MoSeTe (P6₃mc, hexagonal), biaxially strained by +0.8% in the (0001) plane
functional: PBE+D3(BJ)
calculated smallest direct gap: 1.221 eV

Fe₂Ni₃Pt₃ (Pmmm, orthorhombic)
functional: DFT-PBEsol
net moment: 1.20 μB/atom

Li2ClF (P4/mmm), -1.5% uniaxial strain along [100]
functional: PET-OMAD-S (machine-learned potential)
remark: without LO-TO splitting
top optical phonon: 495 cm-1

La2MnAlO6 (P4/mmm), at 4 GPa
functional: vdW-DF-cx
net moment: 0.35 μB/atom

AsBGaSb (Pmm2, orthorhombic)
functional: PET-MAD-S 1.6 (machine-learned potential)
bulk modulus: 78 GPa

ZnGePAs (R3m)
functional: PET-OMat-S (machine-learned potential)
remark: without LO-TO splitting
top optical phonon: 316 cm-1

ordered W₀.₅Mo₀.₅S₂, two-dimensional crystal
functional: Stillinger-Weber (force field)
remark: without LO-TO splitting
top optical phonon: 498 cm-1

AsInPSb (Pmm2, orthorhombic), +1.5% biaxial strain parallel to (010), zero out-of-plane strain
functional: DFT-PBEsol
remark: doubtful
mean Fermi velocity: 6.272 10⁵ m/s

CrMoN₂ (P3̄m1, trigonal), biaxially strained by -1.2% in the (0001) plane
functional: PET-OMat-S (machine-learned potential)
volume: 9.1 Å³/atom

Ba₂CsI₂P (P6̄m2, hexagonal)
functional: PBE+D3
lowest optical phonon at the zone centre (negative if imaginary): 32.50 cm⁻¹

ordered In₀.₄Ga₀.₆N (C2, monoclinic), -1% uniaxial deformation along [010]
functional: DFT (LDA)
hole mass (harmonic mean over directions): 0.204 m_e

AuC₄Rb₄Rh (P3̄m1, trigonal)
functional: MACE-MPA-0 (machine-learned potential)
volume: 26.7 Å³/atom

As₂Ga₄NP (Pmm2, orthorhombic)
functional: PBE+D3(BJ)
density: 4.975 g/cm³
mean distance to the nearest neighbour: 2.159 Å
lattice constant a: 3.855 Å
lattice constant b: 5.993 Å
lattice constant c: 6.843 Å
mean distance from the Ga site to its first shell of neighbours: 2.177 Å

CdGa₄MgO₈ (F4̄3m, cubic), biaxially strained by +2% in the (001) plane
functional: DFT (LDA)
volume: 11.0 Å³/atom

ordered In₀.₅Al₁.₅O₃ (R3, rhombohedral)
functional: SevenNet-0 (machine-learned potential)
lowest optical phonon at the zone centre (negative if imaginary): 164.9 cm⁻¹

ordered As₂S₁.₅Te₁.₅ (C2/m, monoclinic)
functional: DFT (LDA)
remark: doubtful: it includes the strain energy of another functional's geometry
energy of formation: -0.05 eV/atom

Ge₃Si₅Ta₂W₂ (Pm, monoclinic), +2.4% uniaxial deformation along [001]
functional: PET-OMAD-S (machine-learned potential)
volume: 14.7 Å³/atom

PbS₄Sc₂ (Pnma, orthorhombic), biaxially strained by +2.4% in the (001) plane
functional: PET-MAD-S 1.6 (machine-learned potential)
energy relative to the unstrained cell: 7.986 meV/atom
mean in-plane stress, positive in tension: 2.389 GPa

rock-salt VC (Fm-3m)
functional: DFT-PBEsol
bulk modulus: 329 GPa

Co₂NiZn (P4/mmm, tetragonal)
functional: DFT-PBEsol
volume: 11.0 Å³/atom

ordered MoS₁.₅Se₀.₅ (P3m1, trigonal), +3.6% uniaxial deformation along [11̄00]
functional: GFN1-xTB (tight binding)
remark: doubtful: it relaxed to a cell whose proportions differ from the given one's by over 8%
calculated band gap: 0.58 eV
measured: MoS1.5Se0.5 (alloy, P63/mmc): optical gap 1.79 eV (1 layer, photoluminescence)

GeN₄Si₂ (P2₁/m, monoclinic), -0.8% uniaxial deformation along [010]
functional: PET-OMat-S+D3(BJ) (machine-learned potential)
volume: 11.0 Å³/atom

Cu₃Ni₃Sn₂ (Pm, monoclinic), biaxially strained by +3% in the (001) plane
functional: optB88-vdW
density of states within about 0.2 eV of the Fermi level: 0.541 states/eV per atom

Cr3RuAs4 (P2/m)
functional: DFT (r2SCAN)
remark: doubtful: it includes the strain energy of another functional's geometry
energy of formation: -0.31 eV/atom

ordered Nb₀.₅Ta₀.₅C (P4/mmm, tetragonal)
functional: DFT-PBE
bulk modulus: 316 GPa

AgO4I (I-42m)
functional: vdW-DF
lowest optical phonon at the zone centre (negative if imaginary): 62.35 cm⁻¹

BaSrSnTiO6 (Pmmm), +1% uniaxial strain along [001]
functional: DFT-PBEsol
lattice constant a: 4.020 Å
lattice constant b: 5.655 Å
lattice constant c: 5.748 Å
density: 6.195 g/cm³
mean distance to the nearest neighbour: 2.149 Å
shortest distance from Sr to its first shell of neighbours: 2.822 Å

BaCuF4 (Cmc21), +3% biaxial strain in the (001) plane
functional: DFT-PBE
largest spin moment on one atom: 0.722 μB
energy relative to the unstrained cell: 4.400 meV/atom
mean in-plane stress, positive in tension: 1.702 GPa

BiSbSe₃ (R3m, rhombohedral), pressurized to 8 GPa
functional: PET-OMAD-S (machine-learned potential)
volume: 23.0 Å³/atom

MgSnSe2 (P4mm)
functional: DFT (LDA)
remark: doubtful: the gap is so narrow that the bands may be crossed or inverted
calculated band gap: 0.03 eV

Ag₄In₂SbSn (Pmm2, orthorhombic), pressurized to 3 GPa
functional: PBE+D3
volume: 21.1 Å³/atom

Co₂PdRuSi₈ (R3m, rhombohedral)
functional: WC
density of states within about 0.4 eV of the Fermi level: 0.340 states/eV per atom